Simulation summary

r²SCAN+U gives Na4Cu2TiSnO8 in P-1 (remark: without LO-TO splitting) an ω_max(Γ) of 612 cm-1. PBE0 predicts that Sr2ZrGeO6 in Fm-3m (remark: without LO-TO splitting) has an ω_max(Γ) of 852 cm-1. DFT (r2SCAN) predicts that Li4Al2Ti5Nb4O25 in P1 (remark: without LO-TO splitting) has an ω_max(Γ) of 1010 cm-1. r²SCAN+U gives LiCu2GaTi2O8 in Imm2 (remark: without LO-TO splitting) an ω_max(Γ) of 706 cm-1. HSEsol predicts that RbLiMg7Te6Se2 in P3m1 (remark: without LO-TO splitting) has an ω_max(Γ) of 366 cm-1. In experiments on Sr2Nb2O7 (Cmc21), the highest zone-centre phonon is 864.9 cm⁻¹ (300 K, Raman scattering). DFT (r2SCAN) predicts that layered perovskite strontium pyroniobate in Cmc2_1 (remark: without LO-TO splitting) has an ω_max(Γ) of 859 cm-1. DFT (r2SCAN) predicts that GeSi2O6 in C2 (remark: without LO-TO splitting) has an ω_max(Γ) of 1218 cm-1. r²SCANh predicts that CsLuGeO4 in Pna2_1 (remark: without LO-TO splitting) has an ω_max(Γ) of 906 cm-1. hybrid DFT (HSE06) gives Mg3MoO6 in R3 (remark: without LO-TO splitting) an ω_max(Γ) of 820 cm-1. DFT (r2SCAN) predicts that Zn8(NH2)8ClF7 in P1 (remark: without LO-TO splitting) has an ω_max(Γ) of 3532 cm-1. Experimentally, MoTe2 (P63/mmc) has a highest zone-centre phonon of 290 cm⁻¹ (micro-Raman). HSE06+D3 predicts that MoTe2 in P63/mmc (remark: without LO-TO splitting) has an ω_max(Γ) of 314 cm-1. In experiments on LiNbO3 (R-3), the highest zone-centre phonon is 738 cm⁻¹ (powder, Raman scattering). hybrid DFT (HSE06) gives ferroelectric LN (remark: without LO-TO splitting) an ω_max(Γ) of 915 cm-1. r²SCANh predicts that thallium niobate in Fd-3m (remark: without LO-TO splitting) has an ω_max(Γ) of 849 cm-1. r²SCANh gives orthorhombic CaGe2O5 (remark: without LO-TO splitting) an ω_max(Γ) of 811 cm-1. Experiment gives ZrGeO4 (I41/a) a highest zone-centre phonon of 802 cm⁻¹ (powder, Raman spectroscopy). DFT (r2SCAN) predicts that zirconium germanate in I4_1/a (remark: without LO-TO splitting) has an ω_max(Γ) of 785 cm-1. DFT (r2SCAN) gives Si8H3Br3 in P63 (remark: without LO-TO splitting) an ω_max(Γ) of 2244 cm-1.